First-principles data

Calculations on Zn2GeTe4 (I-42m) with WC yield a calculated smallest direct gap of 0.988 eV.
Calculations on a 2D sheet of Y2OBr2 with r²SCAN+D3(BJ)-ATM yield an electron affinity of 4.17 eV.
Calculations on the (100) surface of FeCo5Ni2 (I4/mmm) (8.7 Å film) with PBEsol yield a net magnetic moment of 1.57 μB/atom.
With mTASK, we obtain for an Y5Bi4Se(100) slab (I4/m) (19.4 Å thick) a calculated band gap of 0.00 eV.
With N12, we obtain for a Hf dopant on a Ca site (HfCa) in CaAgCu4 (F-43m) (sublattice concentration 1/4) a substitution energy of 0.03 eV.
With PBEsol, we obtain for a SrAu2Ga(11-20) slab (P63/mmc) (11.3 Å thick) (remark: doubtful) a density of states within about 0.2 eV of the Fermi level of 0.586 states/eV per atom.
Calculations on TaV2N3 (R32) with PET-MAD-S 1.6 (machine-learned potential) yield a volume of 9.4 Å³/atom.
Calculations on β-Ti3Au (Pm-3n) with HSE12s yield a density of states within about 0.4 eV of the Fermi level of 0.702 states/eV per atom.
With r2SCAN, we obtain for the (11-20) surface of MgCuP (P63mc) (5.9 Å film) (remark: doubtful: the cells may differ in a second way, such as a distortion that only some of them made, so their differences needn't come from the stated change) an ionization energy of 4.79 eV.
With PBEsol, we obtain for a neutral vacant Co site (VCo) in MoIr2Co (Amm2) (32-atom supercell, elemental reference states) a formation energy of 2.18 eV.
Calculations on a neutral vacant Se site (Va_Se) in Ag3VSe4 (P-43m) (32-atom supercell, elemental reference states) with OFR2 (remark: doubtful: it includes the strain energy of another functional's geometry) yield a formation energy of 2.01 eV.
With BEEF-vdW, we obtain for La2Zn4InGa3 (P-4m2) a density of states within about 0.4 eV of the Fermi level of 0.315 states/eV per atom.
With PBEsol, we obtain for LaCuGa3 (I4mm) a volume of 18.8 Å³/atom. In experiments on it, the volume is 19.17 Å³/atom (293 K, diffraction).
Calculations on a Sc2InN(001) slab (Cmcm) (9.0 Å thick) with r²SCAN+D3(BJ)-ATM yield a work function of 3.37 eV.
Calculations on TaNb2VN4 (P-6m2) with PBEsol yield an elastic constant C33 of 837.1 GPa, an elastic constant C44 of 237.5 GPa, a Poisson's ratio (Hill average) of 0.220, a longitudinal speed of sound in a polycrystal of 8.231 km/s, a transverse speed of sound in a polycrystal of 4.929 km/s and an elastic Debye temperature of 750.6 K.
Calculations on an ordered In0.5Ga0.5As0.5Sb0.5(110) slab (P4mm) (16.1 Å thick) with TM yield a work function of 4.24 eV.